First-principles data

AlGa3InSb5 in R3m
functional: HSE06
calculated Eg^dir: 0.458 eV

IrDySi3 in I4mm, uniaxially strained by +1% along [100]
functional: MVS
remark: doubtful: the cells may be in different spin or electronic states, so their differences needn't come from the stated change
net spin moment: 0.95 μB/atom

CuNaSe in Cmcm, 6 GPa
functional: PET-MAD-S 1.6 (machine-learned potential)
V/N: 18.3 Å3/atom
lab value: CuNaSe (P4/nmm) at ambient pressure: volume = 19.11 Å³/atom (diffraction)

AgIr2Cd3 in P4/mmm
functional: r2SCAN
a: 3.270 angstrom
unit cell dimension c: 9.612 angstrom
ρ_calc: 13.40 g cm⁻³
mean nearest-neighbor separation: 2.789 angstrom
mean bond length at the Cd site for 14-fold coordination: 3.000 angstrom

AlY2ScN4 in P2/m
functional: LDA
remark: doubtful: it includes the strain energy of another functional's geometry
E_f: -2.07 eV per atom

ZnNi3CuHf in R3m
functional: PBEsol
frequency of the lowest Γ-point optical mode (negative values denote imaginary frequencies): 70.25 cm-1

PbZn3O4 in P-4m2
functional: vdW-DF2
frequency of the lowest Γ-point optical mode (negative values denote imaginary frequencies): 41.07 cm-1

Nb6TeSe in Pm-3
functional: PBEsol
bulk modulus: 182 GPa